Simulation summary

trigonal Zn8S4Se3Te (P3m1, no. 156) by PBE => energy of formation -0.69 eV per atom
tetragonal gallium aluminum nitride (GaAlN2) (P4/mmm, no. 123) by PBE => volume 9.1 Å³ per atom
Pb2SSe, free-standing 2D crystal by r²SCAN => electron affinity 2.72 eV
orthorhombic zirconium germanate (Cmmm, no. 65) by PBE => volume 11.4 Å³ per atom [measured: ZrGeO4 (I41/a): volume 10.41 Å³/atom (diffraction)]
tetragonal barium tantalum ruthenium oxide (Ba2TaRuO6) (P4/mmm, no. 123), uniaxial strain ∥ [100]: -2% by r²SCAN => lattice constant c 8.139 Å, density 8.139 g/cm³, mean distance to the nearest neighbour 2.143 Å, shortest distance from Ta to its first shell of neighbours 1.963 Å, longest distance from Ta to its first shell of neighbours 2.051 Å, mean transverse strain 0.557 %
rhombohedral indium gallium nitride (InGaN2) (R-3m, no. 166) by PBEsol => volume 11.0 Å³ per atom
monoclinic cadmium mercury zinc selenide (Cd2HgZnSe4) (Cm, no. 8), +1% (001) biaxial strain by PBE => longest distance from Hg to its first shell of neighbours 2.723 Å, strain normal to the (001) plane -1.155 %
TiSi7C8 (P3m1) by GFN1-xTB (tight binding) => computed smallest direct gap 0.748 eV
hexagonal WMoS2Se2 (P-6m2, no. 187) by r2SCAN+D3(BJ) => lowest optical phonon at the zone centre (negative if imaginary) 28.21 cm⁻¹
monoclinic molybdenum niobium nitride (Mo4Nb2N3) (C2/m, no. 12) by SCAN (remark: doubtful: it includes the strain energy of another functional's geometry) => energy of formation -0.57 eV per atom
orthorhombic W-Nb compound WNb (Cmmm, no. 65) by optB86b-vdW => density of states within about 0.2 eV of the Fermi level 0.623 states/eV per atom, mean Fermi velocity 7.526 10⁵ m/s
rhombohedral HfGeSi4N8 (R3m, no. 160) by GFN1-xTB (tight binding) => bulk modulus 203 GPa